Formula; Symmetry; Case; Method; Remark; Result; lab value
RbTlSiSe3; P1; -; DFT (r2SCAN); -; mean distance from Rb to its 8 nearest neighbours 3.644 Å; -
α-quartz GeO2; P3121; -; PET-OMAD-S (machine-learned potential); without LO-TO splitting; highest zone-center phonon frequency 898 cm⁻¹; highest zone-centre phonon = 960 cm⁻¹ (Raman)
NaAlMo2O8; P-3m1; -; hybrid DFT (HSE06); -; computed band gap 5.51 eV; NaAlMo2O8 (monoclinic, C2/c): optical gap = 4.5 eV (ceramic, diffuse reflectance)
CaTiB4; P6/mmm; -; DFT (r2SCAN); -; resistivity at 300 K 14.9 μΩ cm; -
ScTeH; P-6m2; -; DFT (LDA); doubtful; mean electron effective mass 0.29 electron masses; -
CsNaPdH2; I4mm; +0.75% equibiaxial strain in (001); DFT (PBEsol); -; computed band gap 0.38 eV; -
MgAlIn2; I-4m2; +1.5% equibiaxial strain in (001); DFT (r2SCAN); -; volume 22.3 Å³ per atom; -
Ba2BO3Cl; P-3m1; -; DFT (r2SCAN); -; "hole mass (harmonic mean over directions) 1.741 m_e; highest zone-centre vibration of the computed cell 1217 cm⁻¹"; -
Cs4GaBr5; I4; -; rev-vdW-DF2; doubtful; mean electron effective mass 0.90 electron masses; -
Ru2GeSi; Fm-3m; -; MACE-MPA-0 (machine-learned potential); -; bulk modulus 289 GPa; -
CdMgS2; Pmn21; -; PET-OMat-S (machine-learned potential); -; volume 24.6 Å³ per atom; -
Y4SeS3Cl4; Fmm2; -; rVV10; -; "shear modulus (Hill average) 16.29 GPa; Young's modulus (Hill average) 41.70 GPa; highest zone-centre vibration of the computed cell 318.0 cm⁻¹; energy of mixing from YSCl and YSeCl in the Pmmn structure 3.769 meV/atom; Poisson's ratio (Hill average) 0.280"; -
SrCa2S3; P-3m1; -; r2SCAN+D3(BJ); -; computed smallest direct gap 3.544 eV; -
LaNiRuSn2; I-4m2; -; DFT (PBEsol); -; resistivity at 300 K 43.2 μΩ cm; -
CaMgPO4F; C2/c; -; hybrid DFT (HSE06); -; formation energy -3.10 eV per atom; -
BaSrLuBiO6; F-43m; -; DFT (LDA); -; "mean electronic relative permittivity 4.840; long-wavelength refractive index (mean over directions) 2.200; birefringence (extraordinary less ordinary index) 0.000"; -
Ti3Zn2Al; P4/mmm; -; SOGGA; -; computed band gap 0.00 eV; -
Ag4Zn2Si2Se7S; P1; -; DD-r2SCANH; -; computed band gap 2.33 eV; -
SrSn2Te3; P-3m1; -; rSCAN; -; volume 34.6 Å³ per atom; -
GaAsSSe3; P1; in the unit cell of GaPSSe3; hybrid DFT (HSE06); -; computed band gap 1.73 eV; -
Li2GeSiS4; Fmm2; -; DFT (PBEsol); -; static dielectric constant 19.8; -
Tl3H2Cl; Immm; at 1.5 GPa; CHGNet 0.3.0 (machine-learned potential); -; volume 21.5 Å³ per atom; -
Nb4VCr; Amm2; -; DFT (PBEsol); -; volume 15.8 Å³ per atom; -
SrGaH5; P21; -; DFT (r2SCAN); -; computed smallest direct gap 3.888 eV; -